monoclinic VMnB₈ (No. 10) by PBE (remark: doubtful) -> near-Fermi-level density of states (DOS, window half-width ≈ 0.2 eV) 0.158 states/eV per atom
L11 NiCu (No. 166), (10-10) surface plane, 4.3 Å film by RPBE (remark: doubtful: it includes the strain energy of another functional's geometry) -> surface energy per unit area 1.64 J/m^2
tetragonal Fe₂CoPd (No. 123), (110) surface plane, 3.9 Å film by PBE -> surface energy per unit area 1.92 J/m^2
NaLiNb2O6 (R3), neutral Nb-on-Na antisite, 40-atom cell by r2SCAN -> average outward displacement of the defect's nearest neighbors -0.183 Å, largest displacement magnitude among host-lattice atoms 0.382 Å
trigonal ZnSiN₂ (No. 156) by PBE+D3 -> orientationally averaged effective hole mass (harmonic average) 0.650 mₑ
cubic Cs₂ReCl₆ (No. 225), neutral Cs vacancy, 36-atom cell, from the pure elements by PBE -> ΔEf 4.07 eV
elpasolite Cs₂AgInCl₆, substitutional Se on the Cl site, 16.7% Se by SCAN -> M_tot per cell 0.994 μ_B, maximum spin magnetic moment on a single atom 0.358 μ_B
rhombohedral MgZnSe₂ (No. 166), (10-10) surface plane, 5.5 Å film by revPBE+D3(BJ) -> valence band maximum below the vacuum level 4.95 eV
rhombohedral ScAlO₃ (No. 148) by rigid-ion Morse (force field) -> bulk elastic modulus 238 GPa [observed: ScAlO3 (Pnma): bulk modulus = 218 GPa (isothermal equation of state from diffraction to 5.2 GPa)]
tetragonal Sc₆GaAlC₂ (No. 123), neutral Ga self-interstitial, 30-atom cell by PBEsol -> near-Fermi-level density of states (DOS, window half-width ≈ 0.4 eV) 0.347 states/eV per atom
trigonal In₃Ga₅N₈ (No. 156) by r2SCAN -> a 3.318 Å, c lattice constant 21.77 Å
1T-HfS₂ (No. 164), freestanding sheet, 3 layers by PBE -> orientationally averaged effective hole mass (harmonic average) 0.293 mₑ
Ga2Al3P2As3 (Cm), (010) surface, 5.9 Å film by LDA -> electron affinity χ 5.14 eV
trigonal BaNa₂S₂ (No. 164), (11-20) surface plane, 11.4 Å film by HSE06@PBE -> theoretical band-gap energy 3.27 eV
rhombohedral Bi₂SSeTe (No. 160), freestanding sheet, 2 layers by PBE+D3(BJ) -> nearest-neighbor distance averaged over all atoms 2.943 Å, vertical distance between the top and bottom atoms 16.58 Å, average layer-to-layer distance 9.637 Å
orthorhombic TaNb₃S₈ (No. 65), (100) surface plane, 4.2 Å film by WC (remark: doubtful: it includes the strain energy of another functional's geometry) -> surface energy per unit area 0.87 J/m^2